Crystal & Symmetry & System & Functional & Remark & Result & experiment \\
\hline
LaFCl$_{2}$ & P6$_{3}$/mmc, no. 194 & under biaxial strain of +1.6% in the (0001) plane, other dimensions fixed & DFT-LDA & - & calculated band gap 3.96 eV & - \\
ZrWSn$_{2}$S$_{8}$ & C2/m, no. 12 & - & PET-OMAD-S (machine-learned potential) & - & bulk modulus 31 GPa & - \\
MnGe$_{4}$S$_{5}$ & I4, no. 79 & spins antiparallel between neighbouring (101) planes & CAM-B3LYP & - & calculated band gap 2.73 eV & - \\
Au$_{8}$Ag$_{3}$ & C2/m, no. 12 & - & EAM (force field) & - & volume 16.8 Å³/atom & - \\
C$_{4}$H$_{5}$N$_{3}$O$_{5}$ & P$\bar{1}$, no. 2 & - & r2SCAN+D3(BJ) & - & lowest optical phonon at the zone centre (negative if imaginary) 68.38 cm⁻¹ & - \\
MgCdZnSe$_{3}$ & P6$_{3}$mc, no. 186 & at a pressure of 6 GPa & TASK & - & hole mass (harmonic mean over directions) 0.585 m_e & - \\
ZnN$_{2}$O$_{6}$ & Pa$\bar{3}$, no. 205 & -0.8% [110] uniaxial strain & PET-OMat-S+D3(BJ) (machine-learned potential) & - & energy relative to the unstrained cell 0.073 meV/atom; uniaxial stress, positive in tension -0.252 GPa & - \\
C$_{6}$H$_{4}$ClN$_{3}$ & P$\bar{1}$, no. 2 & at a pressure of 0.5 GPa & HSE06+D3(BJ) & doubtful & mean electron effective mass 3.28 m_e & - \\
boric oxide-I & - & - & DFT-LDA & - & formation energy -2.69 eV/atom & formation enthalpy = -1273.5 kJ/mol (hexagonal, 298 K) \\
TiFe2Ga & Fm-3m & +1.5% biaxial strain in the (001) plane & MACE-MPA-0 (machine-learned potential) & - & volume 12.7 Å³/atom & unstrained TiFe2Ga (Fm-3m): volume = 12.54 Å³/atom (diffraction) \\
SrCa4MgS6 & C2/m & - & HSE06 hybrid DFT & - & density 2.801 g/cm³; mean distance to the nearest neighbour 2.766 Å; lattice constant a 6.945 Å; lattice constant b 12.10 Å; lattice constant c 6.935 Å; β of the conventional cell 109.0 ° & - \\
ScBr2I & C2/m & -1.2% biaxial strain in the (001) plane & HSE06+D3 & - & mean electron effective mass 1.15 m_e & - \\
ScIr2Cd & Fm-3m & - & SCAN & - & density of states within about 0.2 eV of the Fermi level 0.490 states/eV per atom; mean Fermi velocity 6.514 10⁵ m/s & - \\
BaSrRhH5 & Imm2 & -2.4% uniaxial strain along [100] & GGA-PBEsol & - & energy relative to the unstrained cell 1.572 meV/atom; uniaxial stress, positive in tension -1.222 GPa & - \\
sudovikovite (platinum(IV) selenide) & - & +0.5% [11$\bar{2}$0] uniaxial strain & rev-vdW-DF2 & - & volume 20.6 Å³/atom & unstrained PtSe2 (P-3m1): volume = 20.18 Å³/atom (diffraction) \\
C$_{4}$H$_{4}$Cl$_{2}$HgN$_{2}$ & C2/c, no. 15 & - & HSE06+D3(BJ) & - & volume 13.0 Å³/atom & - \\
Ni$_{3}$CuIn$_{2}$ & P3m1, no. 156 & - & SevenNet-0 (machine-learned potential) & - & shear modulus (Hill average) 21.70 GPa; Young's modulus (Hill average) 61.50 GPa; elastic constant C11 129.5 GPa; elastic constant C12 116.6 GPa; elastic constant C13 110.8 GPa; elastic constant C33 202.0 GPa & - \\
Ca$_{2}$Ir$_{4}$ZnPb$_{3}$ & P$\bar{4}$m2, no. 115 & - & r2SCAN meta-GGA & - & density 11.86 g/cm³; mean distance to the nearest neighbour 2.787 Å; lattice constant a 4.271 Å; lattice constant c 11.80 Å; mean distance from the Pb site to its first shell of neighbours 2.677 Å & - \\
carbon oxysulfide & R3m, no. 160 & at a pressure of 2 GPa & rVV10 & - & lowest optical phonon at the zone centre (negative if imaginary) 141.2 cm⁻¹ & - \\
monoclinic indium orthotantalate & - & under biaxial strain of +2% in the (010) plane, other dimensions fixed & r2SCAN meta-GGA & doubtful & hole mass (harmonic mean over directions) 2.090 m_e & - \\
Ti$_{2}$GaC & R3m, no. 160 & -1% [1$\bar{1}$00] uniaxial strain & SevenNet-0 (machine-learned potential) & - & energy relative to the unstrained cell 0.805 meV/atom; uniaxial stress, positive in tension -1.871 GPa & - \\
bismuth oxysulphide & Pnnm, no. 58 & at a pressure of 4.5 GPa & r2SCAN meta-GGA & - & volume 17.0 Å³/atom & - \\
Pb$_{5}$S$_{2}$SeTe$_{2}$ & I4mm, no. 107 & under biaxial strain of +3% in the (110) plane & r2SCAN meta-GGA & - & volume 33.0 Å³/atom & - \\
hafnium(II) oxide & P$\bar{6}$2m, no. 189 & -3% [11$\bar{2}$0] uniaxial strain & r2SCAN meta-GGA & - & mean transverse strain 0.752 % & - \\